PET-MAD-S 1.6+D3(BJ) (machine-learned potential) predicts that ordered BiSbS0.5Te2.5 (P2/m, #10) has a mean atomic volume of 32 Å³ per atom.
rVV10 gives CH7N7O4 (Pc, #7) (remark: doubtful: the cell isn't fully relaxed) a mean atomic volume of 9 Å³ per atom. When it is measured, the volume is 9.59 Å³/atom (293 K, diffraction).
PET-OMat-S (machine-learned potential) predicts that the Fe-Al compound Fe7Al2 (P-3m1, #164) (at 10 GPa) has a mean atomic volume of 11 Å³ per atom.
r²SCAN predicts that PdAgZnAl (P42/mmc) has a mean atomic volume of 15 Å³ per atom.
GGA-PBEsol predicts that the Mn-Al-Au compound Mn2AlAu (P4/mmm, #123) has a mean atomic volume of 14 Å³ per atom.
PET-OMAD-S (machine-learned potential) predicts that cubic perovskite Br3CsPb has a mean atomic volume of 41 Å³ per atom. Experiment gives it a volume of 40.45 Å³/atom (diffraction).
GGA-PBEsol predicts that BaCa5O6 (C2/m) (-1.5% biaxial strain in the (001) plane) has a mean atomic volume of 15 Å³ per atom.
GGA-PBEsol predicts that Al2CNTi4 (P-31m, #162) has a mean atomic volume of 13 Å³ per atom.
GGA-PBEsol predicts that chromium nickel sulfide (CrNi3S4) (P-43m, #215) has a mean atomic volume of 17 Å³ per atom.
MACE-MPA-0 (machine-learned potential) gives the Re-Au-Cu compound ReAu3Cu (C2/c, #15) (under biaxial strain of -1% in the (100) plane) a mean atomic volume of 16 Å³ per atom.
r²SCAN gives InO (P41212) a mean atomic volume of 22 Å³ per atom.
PET-OMAD-S (machine-learned potential) predicts that Cd2SnHg3Te6 (Cm) (at 4 GPa) has a mean atomic volume of 26 Å³ per atom.
SevenNet-l3i5 (machine-learned potential) predicts that thallium silver antimonide (Tl2AgSb) (Amm2, #38) (at 0.5 GPa) has a mean atomic volume of 30 Å³ per atom.
r²SCAN gives scandium gold gallium germanide (Sc3AuGa3Ge2) (P-62m, #189) a mean atomic volume of 18 Å³ per atom.
r²SCAN gives AgAuSiTe4Zn (I-4, #82) a mean atomic volume of 30 Å³ per atom.
SOGGA11 gives Ga3In4As4Sb3 (R3m) a mean atomic volume of 29 Å³ per atom.
HSE predicts that N8Pb3Si3 (P-6, #174) (under biaxial strain of +0.8% in the (0001) plane) has a mean atomic volume of 14 Å³ per atom.
r²SCAN gives chalcopyrite AgInS2 (I-42d, #122) a mean atomic volume of 25 Å³ per atom. When it is measured, the volume is 24.16 Å³/atom (diffraction).
SevenNet-l3i5 (machine-learned potential) predicts that InPd6Te (P4/mmm) has a mean atomic volume of 17 Å³ per atom.
SevenNet-l3i5 (machine-learned potential) gives copper vanadium oxide (CuVO3) (Im-3, #204) a mean atomic volume of 10 Å³ per atom.
r²SCAN predicts that rubidium chromium vanadium chloride (RbCrVCl6) (P-31c, #163) (under biaxial strain of +1.5% in the (0001) plane) has a mean atomic volume of 28 Å³ per atom.
r2SCAN+D3(BJ) gives SrCuTeF (P4/nmm) a mean atomic volume of 20 Å³ per atom.
r²SCAN predicts that LiMnOSb (Pmma, #51) has a mean atomic volume of 17 Å³ per atom.
PET-OMat-S (machine-learned potential) predicts that Al2SiO5 (Pnnm) (at 4 GPa) has a mean atomic volume of 11 Å³ per atom. Measurements on Al2SiO5 (Pnnm) at ambient pressure find a volume of 10.69 Å³/atom (diffraction).